Calculated properties

| Formula | Space group | System | Functional | Refractive index at 589 nm with excitons | experiment |
|---|---|---|---|---|---|
| YInGe2O7 | #5 | -2% (001) biaxial strain | HSE06+BSE | 1.943 | - |
| RbKBr2 | #225 | - | HSE06+BSE | 1.871 | - |
| GaSbO3 | #160 | pressure: 1.5 GPa | HSE06+BSE | 2.305 | - |
| zinc silicate phase II | - | - | HSE06+BSE | 1.809 | Zn2SiO4 (willemite, R-3): refractive index = 1.691 (at 589 nm) |
| barium metatantalate (BaTa2O6) | #123 | - | HSE06+BSE | 2.358 | - |
| CaSnO3 | Cmcm | - | HSE06+BSE | 2.044 | - |
| lutetium oxide (Lu2O3) | #148 | - | HSE06+BSE | 2.041 | Lu2O3 (Ia-3): refractive index = 1.9349 (single crystal, at 589.3 nm, small-prism refractometry) |
| KGaS2 | I4/mcm | - | HSE06+BSE | 2.376 | - |